Calculated properties

Fe2CoMn in R-3m by PET-OMat-S (machine-learned potential) → Hill-averaged shear modulus G$_{H}$ 93.39 GPa, isotropic Young's modulus in the Voigt–Reuss–Hill (VRH) scheme 210.2 GPa, second-order elastic constant C$_{11}$ 255.8 GPa, second-order elastic constant C$_{12}$ 15.49 GPa, second-order elastic constant C$_{13}$ -11.55 GPa, second-order elastic constant C$_{33}$ 350.0 GPa
zinc-blende GaSb by MACE-MPA-0 (machine-learned potential) → Hill-averaged shear modulus G$_{H}$ 25.32 GPa, isotropic Young's modulus in the Voigt–Reuss–Hill (VRH) scheme 64.82 GPa, second-order elastic constant C$_{11}$ 69.11 GPa, second-order elastic constant C$_{12}$ 39.07 GPa, second-order elastic constant C$_{44}$ 35.93 GPa, Hill-averaged Poisson ratio 0.280 [experiment: shear modulus = 34.2 GPa (isotropic average of measured elastic constants), Young's modulus = 76 GPa (cubic, 298 K), C11 = 88.5 GPa (cubic, 298 K), C12 = 41.2 GPa (302 K, ultrasonic pulse-echo), C44 = 43.2 GPa (cubic), Poisson's ratio = 0.248 (isotropic average of measured elastic constants)]
TiSiO4 in Fmmm by rigid-ion Morse (force field) → Hill-averaged shear modulus G$_{H}$ 23.16 GPa, isotropic Young's modulus in the Voigt–Reuss–Hill (VRH) scheme 64.44 GPa, Hill-averaged Poisson ratio 0.391, longitudinal acoustic velocity (polycrystalline average) 8.327 km/s, v$_{t}$ (polycrystal) 3.524 km/s, Debye characteristic temperature from elastic data 431.6 K
Fe$_{5}$Co$_{2}$Ni$_{3}$ in P2/m by PET-OMat-S (machine-learned potential) → Hill-averaged shear modulus G$_{H}$ 59.19 GPa, isotropic Young's modulus in the Voigt–Reuss–Hill (VRH) scheme 157.6 GPa, Hill-averaged Poisson ratio 0.332, longitudinal acoustic velocity (polycrystalline average) 5.264 km/s, v$_{t}$ (polycrystal) 2.643 km/s, Debye characteristic temperature from elastic data 394.0 K
wurtzite InSb in P6$_{3}$mc by GGA-PBEsol (remark: doubtful) → Hill-averaged shear modulus G$_{H}$ 18.80 GPa, isotropic Young's modulus in the Voigt–Reuss–Hill (VRH) scheme 49.19 GPa, second-order elastic constant C$_{11}$ 69.23 GPa, second-order elastic constant C$_{12}$ 35.02 GPa, second-order elastic constant C$_{13}$ 22.87 GPa, second-order elastic constant C$_{33}$ 84.62 GPa [experiment: InSb (F-43m): shear modulus = 22.1 GPa (isotropic average of measured elastic constants); InSb (zincblende, F-43m): Young's modulus = 61.9 GPa (isotropic polycrystal average)]
Cd$_{2}$Hg$_{2}$ZnSe$_{5}$ in Imm2 by LDA → Hill-averaged shear modulus G$_{H}$ 13.84 GPa, isotropic Young's modulus in the Voigt–Reuss–Hill (VRH) scheme 38.68 GPa, Hill-averaged Poisson ratio 0.397, longitudinal acoustic velocity (polycrystalline average) 3.466 km/s, v$_{t}$ (polycrystal) 1.431 km/s, Debye characteristic temperature from elastic data 161.3 K
RuSi in P2$_{1}$3, using the CoSi cell parameters by r²SCAN → Hill-averaged shear modulus G$_{H}$ 220.6 GPa, isotropic Young's modulus in the Voigt–Reuss–Hill (VRH) scheme 588.6 GPa, second-order elastic constant C$_{11}$ 879.2 GPa, second-order elastic constant C$_{12}$ 446.1 GPa, second-order elastic constant C$_{44}$ 223.4 GPa
Ta$_{2}$NbW$_{3}$ in Cmmm by PET-OMAD-S (machine-learned potential) → Hill-averaged shear modulus G$_{H}$ 65.96 GPa, isotropic Young's modulus in the Voigt–Reuss–Hill (VRH) scheme 180.4 GPa, Hill-averaged Poisson ratio 0.367, longitudinal acoustic velocity (polycrystalline average) 4.322 km/s, v$_{t}$ (polycrystal) 1.978 km/s, Debye characteristic temperature from elastic data 260.6 K
Ga$_{3}$SbAs$_{2}$ in P3m1 by GGA-PBEsol → Hill-averaged shear modulus G$_{H}$ 35.49 GPa, isotropic Young's modulus in the Voigt–Reuss–Hill (VRH) scheme 89.22 GPa, second-order elastic constant C$_{11}$ 111.8 GPa, second-order elastic constant C$_{12}$ 39.45 GPa, second-order elastic constant C$_{13}$ 30.52 GPa, second-order elastic constant C$_{33}$ 126.6 GPa
VWB$_{4}$ in P-6m2 by PET-OMat-S (machine-learned potential) → Hill-averaged shear modulus G$_{H}$ 218.4 GPa, isotropic Young's modulus in the Voigt–Reuss–Hill (VRH) scheme 524.0 GPa, second-order elastic constant C$_{11}$ 567.1 GPa, second-order elastic constant C$_{12}$ 110.4 GPa, second-order elastic constant C$_{13}$ 168.9 GPa, second-order elastic constant C$_{33}$ 593.2 GPa
AlNbC2 in P63mc by MACE-MPA-0+D3(BJ) (machine-learned potential) → Hill-averaged shear modulus G$_{H}$ 43.42 GPa, isotropic Young's modulus in the Voigt–Reuss–Hill (VRH) scheme 117.7 GPa, second-order elastic constant C$_{11}$ 199.8 GPa, second-order elastic constant C$_{12}$ 112.6 GPa, second-order elastic constant C$_{13}$ 101.0 GPa, second-order elastic constant C$_{33}$ 192.4 GPa
ZrSF$_{2}$ in P4/mmm by GGA-PBEsol → Hill-averaged shear modulus G$_{H}$ 42.88 GPa, isotropic Young's modulus in the Voigt–Reuss–Hill (VRH) scheme 111.8 GPa, second-order elastic constant C$_{11}$ 232.3 GPa, second-order elastic constant C$_{12}$ 11.07 GPa, second-order elastic constant C$_{13}$ 14.49 GPa
TiSi$_{2}$GeO$_{8}$ in P-1 by MACE-MPA-0 (machine-learned potential) → Hill-averaged shear modulus G$_{H}$ 157.2 GPa, isotropic Young's modulus in the Voigt–Reuss–Hill (VRH) scheme 387.2 GPa, Hill-averaged Poisson ratio 0.232, longitudinal acoustic velocity (polycrystalline average) 9.820 km/s, v$_{t}$ (polycrystal) 5.803 km/s, Debye characteristic temperature from elastic data 919.1 K
PbAlS$_{2}$F in P4/mmm by PET-MAD-S 1.6 (machine-learned potential) → Hill-averaged shear modulus G$_{H}$ 63.19 GPa, isotropic Young's modulus in the Voigt–Reuss–Hill (VRH) scheme 154.4 GPa, second-order elastic constant C$_{11}$ 171.3 GPa, second-order elastic constant C$_{12}$ 66.26 GPa, second-order elastic constant C$_{13}$ 41.31 GPa, second-order elastic constant C$_{33}$ 192.8 GPa
TiHfFe$_{4}$ in F-43m by PET-OMat-S (machine-learned potential) → Hill-averaged shear modulus G$_{H}$ 67.43 GPa, isotropic Young's modulus in the Voigt–Reuss–Hill (VRH) scheme 170.2 GPa, second-order elastic constant C$_{11}$ 194.5 GPa, second-order elastic constant C$_{12}$ 81.60 GPa, second-order elastic constant C$_{44}$ 75.91 GPa
cubic Li$_{3}$Bi by SCAN (remark: doubtful: the result may have an error that comes from the set-up or the analysis) → Hill-averaged shear modulus G$_{H}$ 10.38 GPa, isotropic Young's modulus in the Voigt–Reuss–Hill (VRH) scheme 28.17 GPa, second-order elastic constant C$_{11}$ 39.36 GPa, second-order elastic constant C$_{12}$ 29.51 GPa, second-order elastic constant C$_{44}$ 17.02 GPa
Ge$_{3}$N$_{4}$ in I-43d by SevenNet-l3i5 (machine-learned potential) → Hill-averaged shear modulus G$_{H}$ 98.91 GPa, isotropic Young's modulus in the Voigt–Reuss–Hill (VRH) scheme 251.2 GPa, total energy with respect to the P63/m structure 58.48 meV/atom [experiment: Ge3N4 (γ, spinel, Fd-3m): shear modulus = 141 GPa (nanoindentation)]
Cu$_{2}$MgSiO$_{4}$ in P-3m1 by SevenNet-l3i5 (machine-learned potential) → Hill-averaged shear modulus G$_{H}$ 39.94 GPa, isotropic Young's modulus in the Voigt–Reuss–Hill (VRH) scheme 110.9 GPa, second-order elastic constant C$_{11}$ 208.6 GPa, second-order elastic constant C$_{12}$ 127.2 GPa, second-order elastic constant C$_{13}$ 122.5 GPa, second-order elastic constant C$_{33}$ 356.0 GPa
anti-K2NiF4-type Ca$_{4}$As$_{2}$O by GGA-PBEsol → Hill-averaged shear modulus G$_{H}$ 43.96 GPa, isotropic Young's modulus in the Voigt–Reuss–Hill (VRH) scheme 106.6 GPa, second-order elastic constant C$_{11}$ 136.5 GPa, second-order elastic constant C$_{12}$ 22.46 GPa, second-order elastic constant C$_{13}$ 30.02 GPa
PbScO3 in Pm-3m by MACE-MPA-0 (machine-learned potential) → Hill-averaged shear modulus G$_{H}$ 43.94 GPa, isotropic Young's modulus in the Voigt–Reuss–Hill (VRH) scheme 117.9 GPa, largest normal-mode wavenumber at the simulation cell's Brillouin-zone center 716.1 1/cm, Hill-averaged Poisson ratio 0.342, longitudinal acoustic velocity (polycrystalline average) 5.094 km/s, v$_{t}$ (polycrystal) 2.498 km/s
Cd$_{2}$AsI in P3m1 by SevenNet-0 (machine-learned potential) → Hill-averaged shear modulus G$_{H}$ 6.12 GPa, isotropic Young's modulus in the Voigt–Reuss–Hill (VRH) scheme 16.44 GPa, second-order elastic constant C$_{11}$ 45.43 GPa, second-order elastic constant C$_{12}$ 26.82 GPa, second-order elastic constant C$_{13}$ 5.59 GPa, second-order elastic constant C$_{33}$ 17.95 GPa
PdNi$_{6}$ in R-3 by MEAM (force field) → Hill-averaged shear modulus G$_{H}$ 80.03 GPa, isotropic Young's modulus in the Voigt–Reuss–Hill (VRH) scheme 210.2 GPa, second-order elastic constant C$_{11}$ 319.1 GPa, second-order elastic constant C$_{12}$ 134.3 GPa, second-order elastic constant C$_{13}$ 110.3 GPa, second-order elastic constant C$_{33}$ 341.2 GPa
Cu2InAlSe4 in P-3m1 by MACE-MPA-0 (machine-learned potential) → Hill-averaged shear modulus G$_{H}$ 10.72 GPa, isotropic Young's modulus in the Voigt–Reuss–Hill (VRH) scheme 30.18 GPa, second-order elastic constant C$_{11}$ 66.11 GPa, second-order elastic constant C$_{12}$ 34.84 GPa, second-order elastic constant C$_{13}$ 36.07 GPa, second-order elastic constant C$_{33}$ 189.6 GPa
AlInO$_{3}$ in R-3 by SevenNet-0 (machine-learned potential) → Hill-averaged shear modulus G$_{H}$ 75.74 GPa, isotropic Young's modulus in the Voigt–Reuss–Hill (VRH) scheme 198.6 GPa, second-order elastic constant C$_{11}$ 306.5 GPa, second-order elastic constant C$_{12}$ 138.3 GPa, second-order elastic constant C$_{13}$ 104.5 GPa, second-order elastic constant C$_{33}$ 277.6 GPa
SiGe in Pmma by PET-OMat-S (machine-learned potential) → Hill-averaged shear modulus G$_{H}$ 52.20 GPa, isotropic Young's modulus in the Voigt–Reuss–Hill (VRH) scheme 126.2 GPa, Hill-averaged Poisson ratio 0.209, empirically estimated Vickers hardness 7.882 GPa, longitudinal acoustic velocity (polycrystalline average) 6.099 km/s, v$_{t}$ (polycrystal) 3.701 km/s
Mn$_{2}$Fe$_{5}$NiB$_{4}$ in Pm by PET-OMat-S (machine-learned potential) → Hill-averaged shear modulus G$_{H}$ 118.0 GPa, isotropic Young's modulus in the Voigt–Reuss–Hill (VRH) scheme 284.2 GPa, Hill-averaged Poisson ratio 0.204, longitudinal acoustic velocity (polycrystalline average) 6.479 km/s, v$_{t}$ (polycrystal) 3.949 km/s, Debye characteristic temperature from elastic data 624.8 K
PdAuSn8 in C222 by MACE-MPA-0 (machine-learned potential) → Hill-averaged shear modulus G$_{H}$ 9.86 GPa, isotropic Young's modulus in the Voigt–Reuss–Hill (VRH) scheme 27.84 GPa
wurtzite ZnTe in P6$_{3}$mc by GGA-PBE → Hill-averaged shear modulus G$_{H}$ 22.11 GPa, isotropic Young's modulus in the Voigt–Reuss–Hill (VRH) scheme 57.78 GPa, second-order elastic constant C$_{11}$ 81.31 GPa, second-order elastic constant C$_{12}$ 36.86 GPa, second-order elastic constant C$_{13}$ 29.97 GPa [experiment: ZnTe (F-43m): shear modulus = 23.4 GPa, Young's modulus = 61.1 GPa]
MgGeN$_{2}$ in R-3m by PET-OMat-S (machine-learned potential) → Hill-averaged shear modulus G$_{H}$ 139.9 GPa, isotropic Young's modulus in the Voigt–Reuss–Hill (VRH) scheme 336.6 GPa, second-order elastic constant C$_{11}$ 427.2 GPa, second-order elastic constant C$_{12}$ 110.5 GPa, second-order elastic constant C$_{13}$ 46.84 GPa, second-order elastic constant C$_{33}$ 440.4 GPa
ZnO in Fm-3m, using the NiO cell parameters by optB88-vdW → Hill-averaged shear modulus G$_{H}$ 94.85 GPa, isotropic Young's modulus in the Voigt–Reuss–Hill (VRH) scheme 256.3 GPa, second-order elastic constant C$_{11}$ 440.4 GPa, second-order elastic constant C$_{12}$ 210.8 GPa, second-order elastic constant C$_{44}$ 83.47 GPa [experiment: unstrained ZnO (P63mc): shear modulus = 47 GPa, Young's modulus = 125 GPa (polycrystal, 298 K)]
BeO in F-43m by WC → Hill-averaged shear modulus G$_{H}$ 160.0 GPa, isotropic Young's modulus in the Voigt–Reuss–Hill (VRH) scheme 397.3 GPa, second-order elastic constant C$_{44}$ 229.2 GPa [experiment: BeO (P63mc): shear modulus = 165 GPa (polycrystal, 293 K), Young's modulus = 352 GPa]
Mn2Pd3Ni3 in P4mm by PET-OMat-S (machine-learned potential) → Hill-averaged shear modulus G$_{H}$ 69.13 GPa, isotropic Young's modulus in the Voigt–Reuss–Hill (VRH) scheme 179.7 GPa, second-order elastic constant C$_{11}$ 209.0 GPa, second-order elastic constant C$_{12}$ 115.8 GPa, second-order elastic constant C$_{13}$ 125.5 GPa, second-order elastic constant C$_{33}$ 191.7 GPa